rhombohedral CsRb₂K₂LiBi₂ (space group R-3m) by AM05 (remark: doubtful: it includes the strain energy of another functional's geometry) => Rb₃K₂LiBi₂–Cs₃K₂LiBi₂ mixing energy (R-3m endmembers as reference) -2.577 meV per atom
orthorhombic HfTiNb₆ (space group Cmmm), Nb-site W (next to 2 Hf, 10 Nb and 2 Ti), 1 in 24 by r²SCAN+SOC => electronic DOS in a window of about ±0.4 eV centered on the Fermi energy 1.421 states/eV per atom
scheelite-type yttrium orthovanadate (space group I4₁/a), Y-site Gd, 1 in 4 by GAM => computed largest spacing between adjacent energy levels near the Fermi level 2.168 eV, computed HOMO-LUMO energy gap ΔEHL 2.168 eV [lab value: undoped YVO4 (I41/amd): band gap = 3.78 eV (optical absorption)]
trigonal IrPt₂ (space group P-3m1), Ir-site Fe, 1 in 9 by SCAN+rVV10 (remark: doubtful: it includes the strain energy of another functional's geometry) => substitution energy -1.4 eV
monoclinic InSeO₃F (space group P2₁/m) by DFT (PBEsol) => effective mass of electrons 0.59 m_0
cubic tungsten dioxide (WO₂) (space group Fm-3m), (110) surface plane, 13.8 Å film by vdW-DF3-opt2 => work function φ 4.3 eV [lab value: WO2 (P21/c): work function = 4.95 eV]
Rb2KAt3 (space group P-3m1), neutral Rb vacancy, 24-atom cell by r2SCAN meta-GGA => average nearest-neighbor outward relaxation at the defect site 0.067 Å, maximum host-atom displacement 0.070 Å
ZnMoO4 (space group P2/c), Mn substituting for Mo, 1 in 4 by WC (remark: doubtful: it includes the strain energy of another functional's geometry) => substitution energy 4.5 eV
tetragonal BaCu₂P₂ (space group I4/mmm) by DFT (PBEsol) => atomic volume 18 Å³ per atom
trigonal Li₂BaSrSb₂(11-20) surface (space group P-3m1), 4.8 Å film by r²SCAN+D3(BJ)-ATM => E_vac − E_CBM 2.1 eV
orthorhombic Co₅Pt₆Ni(001) surface (space group Immm), 5.6 Å film by r2SCAN meta-GGA => electronic DOS in a window of about ±0.2 eV centered on the Fermi energy 0.753 states/eV per atom, spin polarisation in the vicinity of the Fermi level -55.98 %, highest spin magnetic moment among all atomic sites 2.245 μB
orthorhombic Pt₃Ni(110) surface (space group Pmmm), 8.8 Å film by r²SCAN+rVV10 => net magnetic moment μ 0.5 μ_B/atom